DFT results

Formula & Space group & Case & Method & Remark & Result & observed \\
\hline
InAg7O4 & P2/m & - & PBE & doubtful: the gap is so narrow that the bands may be inverted & hole mass (harmonic mean over directions) 0.651 m_e & - \\
MgNa2SiO4 & C222_1, no. 20 & - & LAK & - & hole mass (harmonic mean over directions) 3.212 m_e & - \\
AlTaO4 & Cmc21 & +2.25% biaxial strain in the (001) plane, other dimensions held & PBEsol & doubtful & hole mass (harmonic mean over directions) 1.192 m_e & - \\
Si3GeSn2 & Imm2, no. 44 & - & PBE+D3(BJ) & doubtful: the gap is so narrow that the bands may be inverted & hole mass (harmonic mean over directions) 0.099 m_e & - \\
TeMoO6 & I4/m & - & PBEsol & doubtful & hole mass (harmonic mean over directions) 1.697 m_e & - \\
ordered Sn0.5Ge0.5S2 & I-4, no. 82 & - & LDA & doubtful: it relaxed to a cell whose proportions differ from the given one's by over 8% & hole mass (harmonic mean over directions) 0.454 m_e & - \\
In2GeSiO7 & Cm, no. 8 & - & r2SCAN & doubtful & hole mass (harmonic mean over directions) 2.485 m_e & - \\
Sb4SeTe5 & Cm & - & r2SCAN+D3(BJ) & - & hole mass (harmonic mean over directions) 0.170 m_e & - \\
YTaO4 & P-4m2 & - & RPBE & - & hole mass (harmonic mean over directions) 1.413 m_e & - \\
ordered Ga0.5Al0.5N & R3m, no. 160 & +3% biaxial strain in the (0001) plane, other dimensions held & LDA & - & hole mass (harmonic mean over directions) 0.466 m_e; energy relative to the unstrained cell 29.16 meV/atom; mean in-plane stress, positive in tension 13.61 GPa & - \\
Al3BN4 & Cmc2_1, no. 36 & - & r2SCAN & - & hole mass (harmonic mean over directions) 0.681 m_e & - \\
ordered Ge0.5Si0.5O2 & Cmmm, no. 65 & - & PBE & - & hole mass (harmonic mean over directions) 1.319 m_e & - \\
Hf3N4 & I-43d, no. 220 & - & PBE & doubtful & hole mass (harmonic mean over directions) 1.320 m_e & - \\
PbZrSr2O6 & P4mm, no. 99 & - & PBEsol & doubtful & hole mass (harmonic mean over directions) 1.775 m_e & - \\
GaCuAsCl & I2_12_12_1, no. 24 & - & PBE & doubtful: the gap is so narrow that the bands may be inverted & hole mass (harmonic mean over directions) 0.956 m_e & - \\
Mg2PBr & R3m, no. 160 & - & LDA & doubtful: the gap is so narrow that the bands may be inverted & hole mass (harmonic mean over directions) 0.301 m_e & - \\
ordered Hf0.75Zr0.25S1.5Se0.5 & Pm, no. 6 & +4.5% biaxial strain in the (001) plane & PBE+D3(BJ) & - & hole mass (harmonic mean over directions) 0.639 m_e; energy relative to the unstrained cell 40.08 meV/atom; mean in-plane stress, positive in tension 6.051 GPa & - \\
wurtzite ZnS & P6_3mc, no. 186 & +1.5% biaxial strain in the (10-10) plane, other dimensions held & SCAN & - & hole mass (harmonic mean over directions) 0.506 m_e; energy relative to the unstrained cell 4.264 meV/atom; mean in-plane stress, positive in tension 2.742 GPa & unstrained ZnS (P63mc): hole mass = 1.4 m_e (along c, top) \\
ordered Hf0.5Zr0.5SiO4 & I-4, no. 82 & -2% uniaxial strain along [001] & PBEsol & doubtful & hole mass (harmonic mean over directions) 1.403 m_e & - \\
Ti2ZrBa3O9 & P4/mmm, no. 123 & - & PBE & doubtful & hole mass (harmonic mean over directions) 1.177 m_e & - \\
Sc2GaAlO6 & Cm & - & LDA & doubtful & hole mass (harmonic mean over directions) 1.768 m_e & - \\
SbI3Cl8 & P-1 & +0.5% uniaxial strain along [100] & optB88-vdW & doubtful & hole mass (harmonic mean over directions) 3.097 m_e & - \\
ordered In0.25Al0.75P0.5As0.5 & Pm, no. 6 & - & PBE & - & hole mass (harmonic mean over directions) 0.217 m_e & - \\
B2NP & P-6m2, no. 187 & - & rev-vdW-DF2 & - & hole mass (harmonic mean over directions) 0.116 m_e & - \\
ordered Cd0.25Mg0.75S0.625Se0.375 & P3m1, no. 156 & -1.5% biaxial strain in the (0001) plane & PBEsol & - & hole mass (harmonic mean over directions) 0.418 m_e; energy relative to the unstrained cell 3.308 meV/atom; mean in-plane stress, positive in tension -1.400 GPa & - \\
W2InCuO8 & P2, no. 3 & - & LAK & doubtful & hole mass (harmonic mean over directions) 2.859 m_e & - \\
WSnO5 & Pm, no. 6 & +2.25% biaxial strain in the (010) plane, other dimensions held & r2SCAN & doubtful & hole mass (harmonic mean over directions) 1.995 m_e; energy relative to the unstrained cell 12.93 meV/atom & - \\
GaTlZnO4 & R3m, no. 160 & -2% uniaxial strain along [11-20] & vdW-DF-cx & - & hole mass (harmonic mean over directions) 0.567 m_e & - \\
CdZnSn2O6 & R3 & +2.25% uniaxial strain along [0001] & RPBE & - & hole mass (harmonic mean over directions) 2.525 m_e & - \\
ordered In0.2Ga0.4Al0.4As & Cm, no. 8 & -1% uniaxial strain along [010] & PBEsol & - & hole mass (harmonic mean over directions) 0.095 m_e; energy relative to the unstrained cell 0.755 meV/atom; uniaxial stress, positive in tension -0.998 GPa & - \\
ZrCdO3 & R3c, no. 161 & -3% uniaxial strain along [1-100] & PBEsol & - & hole mass (harmonic mean over directions) 2.227 m_e; energy relative to the unstrained cell 7.046 meV/atom; uniaxial stress, positive in tension -5.718 GPa & - \\
ordered CaSn0.5Ge0.5F4 & P4mm, no. 99 & - & r2SCAN+rVV10 & doubtful & hole mass (harmonic mean over directions) 2.539 m_e & - \\